{"formula": "cesium sodium niobium oxide (CsNa2NbO4)", "sg": "I-42m, #121", "xc": "DFT-PBEsol", "lowest optical-branch frequency at the BZ center (negative for an imaginary mode) [cm^-1]": 92.43, "mean clamped-ion dielectric constant": 3.013, "static refractive index n(0) averaged over directions": 1.736, "Δn (ne − no)": 0.015}
{"formula": "Pb5SnSe6", "sg": "P-3m1", "case": "+3% uniaxial strain along [0001]", "xc": "DFT-PBEsol", "energy relative to the unstrained structure [meV/atom]": 3.818, "uniaxial stress σ (positive in tension) [GPa]": 1.509}
{"formula": "C10H8I2N2Ni", "sg": "C2/c", "case": "on the lattice of C10H8I2N2Pt", "xc": "HISS+SOC", "remark": "doubtful", "me* [m_0]": 4.03}
{"formula": "potassium tin arsenide (K2SnAs2)", "sg": "Ibam, #72", "xc": "DFT (r2SCAN)", "hole conductivity effective mass (directional harmonic mean) [m_0]": 1.388}
{"formula": "cadmium cobalt aluminum oxide (CdCoAl4O8)", "sg": "F-43m, #216", "xc": "PBEsol+SOC", "largest single-site spin moment (m_max) [μ_B]": 2.536, "maximum absolute m_orb over all atomic sites [μ_B]": 0.177}
{"formula": "MnSeO4 (manganese selenate)", "sg": "Cmcm, #63", "case": "-2.25% biaxial strain in the (001) plane", "xc": "CHGNet 0.3.0 (machine-learned potential)", "energy relative to the unstrained structure [meV/atom]": 3.218, "mean in-plane stress σ∥ (positive = tensile) [GPa]": -1.752}
{"formula": "C18H10Cl2O2S2", "sg": "P-1, #2", "case": "at 2 GPa", "measured": "C18H10Cl2O2S2 (P-1) at ambient pressure: optical gap 2.08 eV (295 K, optical spectroscopy)", "xc": "DD-RSH-CAM", "calculated lowest direct bandgap [eV]": 2.800}
{"formula": "IrCo6Ni5 intermetallic", "sg": "Cmmm, #65", "case": "+4.5% uniaxial strain along [001]", "xc": "PBEsol+DMFT", "highest long-lived on-site d-electron moment in the paramagnetic (PM) phase [μ_B]": 1.200, "largest instantaneous d-shell moment m_inst [μ_B]": 1.740, "m*/m_band": 2.901}
{"formula": "low cristobalite (silica)", "case": "+1.5% shear strain between [001] and [110]", "measured": "SiO2 (amorphous): electron mass 0.5 m_e (film, tunnelling effective mass, thermally grown thin oxide, Fowler-Nordheim tunnelling)", "xc": "DFT-PBEsol", "me* [m_0]": 0.54}
{"formula": "ordered ZnGa0.5Al0.5", "sg": "C2/m, #12", "case": "+2.4% biaxial strain in the (001) plane", "xc": "DFT (LDA)", "remark": "doubtful: the k-mesh, or the interpolation on it, may be too coarse", "D(E) averaged from about 0.2 eV below to about 0.2 eV above EF [states/eV per atom]": 0.318, "Fermi-surface average of vF [10⁵ m/s]": 13.09}
{"formula": "zirconium titanium tungsten sulfide (Zr2TiWS8)", "sg": "P-3m1, #164", "xc": "rev-vdW-DF2", "D(E) averaged from about 0.4 eV below to about 0.4 eV above EF [states/eV per atom]": 0.279}
{"formula": "Mo3Mn2 intermetallic", "sg": "P4/mmm, #123", "xc": "SevenNet-l3i5 (machine-learned potential)", "remark": "without LO-TO splitting", "highest optical phonon frequency at Γ [cm^-1]": 232}
{"formula": "GaLiSTe", "sg": "Cc, #9", "xc": "EV93", "remark": "doubtful", "me* [m_0]": 0.63}
{"formula": "As2O3", "sg": "P21/m", "measured": "As2O3 (monoclinic, P21/c): band gap 4.0 eV", "xc": "HSE06+D3(BJ)", "calculated lowest direct bandgap [eV]": 4.934}
{"formula": "tantalum titanium molybdenum silicide (Ta2TiMoSi4)", "sg": "Pmm2, #25", "case": "-1% uniaxial strain along [010]", "xc": "HISS", "D(E) averaged from about 0.2 eV below to about 0.2 eV above EF [states/eV per atom]": 0.318, "energy relative to the unstrained structure [meV/atom]": 1.057, "uniaxial stress σ (positive in tension) [GPa]": -1.738}
{"formula": "triclinic magnesium pyrovanadate", "case": "-1% uniaxial strain along [010]", "xc": "hybrid DFT (HSE06)", "calculated lowest direct bandgap [eV]": 4.566, "hole conductivity effective mass (directional harmonic mean) [m_0]": 2.747, "energy relative to the unstrained structure [meV/atom]": 0.476, "uniaxial stress σ (positive in tension) [GPa]": -1.203}